{"compound": "ordered Ge0.25Si0.75", "space_group": "Pmn21", "system": "biaxial ε∥ = +3%, (010) plane", "experimental value": "Ge0.25Si0.75 (diamond-type random alloy, Fd-3m): highest zone-centre phonon 502 cm⁻¹ (film, 300 K, Raman scattering)", "method": "SevenNet-l3i5 (machine-learned potential)", "remark": "without LO-TO splitting", "highest zone-center phonon frequency [cm-1]": 422}
{"compound": "GaAlAs2", "space_group": "P3m1", "system": "-2.4% biaxial strain in the (0001) plane, other dimensions held", "method": "PBE+D3(BJ)", "remark": "without LO-TO splitting", "highest zone-center phonon frequency [cm-1]": 380}
{"compound": "ordered Sc0.5In0.5N", "space_group": "R-3m", "system": "-3% uniaxial deformation along [0001]", "method": "optB88-vdW", "remark": "without LO-TO splitting", "highest zone-center phonon frequency [cm-1]": 576}
{"compound": "TiW", "space_group": "Cmmm", "system": "ε_biax = +2% in the (001) plane, all other strains zero", "method": "EAM (force field)", "remark": "without LO-TO splitting", "highest zone-center phonon frequency [cm-1]": 268}
{"compound": "SnSiTe", "system": "sheet", "method": "PET-MAD-S 1.6 (machine-learned potential)", "remark": "without LO-TO splitting", "highest zone-center phonon frequency [cm-1]": 185}
{"compound": "cadmium(II) selenide (CdSe)", "system": "2D form", "method": "PBE", "remark": "without LO-TO splitting", "highest zone-center phonon frequency [cm-1]": 202}
{"compound": "In2AsSb", "space_group": "P-4m2", "method": "r²SCAN", "remark": "without LO-TO splitting", "highest zone-center phonon frequency [cm-1]": 197}
{"compound": "ordered Cd0.875Hg0.125Se", "space_group": "Cm", "method": "Stillinger-Weber (force field)", "remark": "without LO-TO splitting", "highest zone-center phonon frequency [cm-1]": 257}
{"compound": "GeO4Ti", "space_group": "Cmmm", "system": "ε_biax = +1% in the (010) plane, all other strains zero", "method": "PBEsol", "remark": "without LO-TO splitting", "highest zone-center phonon frequency [cm-1]": 780}
{"compound": "Ba2NbO6Sn", "space_group": "P4/mmm", "method": "SevenNet-l3i5 (machine-learned potential)", "remark": "without LO-TO splitting", "highest zone-center phonon frequency [cm-1]": 541}
{"compound": "AlCo2Ta", "space_group": "P4/mmm", "method": "SevenNet-l3i5 (machine-learned potential)", "remark": "doubtful: it relaxed to a cell whose proportions differ from the given one's by over 8%; without LO-TO splitting", "highest zone-center phonon frequency [cm-1]": 304}
{"compound": "2H-tungsten(IV) selenide", "system": "biaxial ε∥ = +3%, (0001) plane", "experimental value": "unstrained WSe2 (P63/mmc): highest zone-centre phonon 310 cm⁻¹ (resonant Raman scattering)", "method": "r2SCAN+rVV10", "remark": "without LO-TO splitting", "highest zone-center phonon frequency [cm-1]": 301}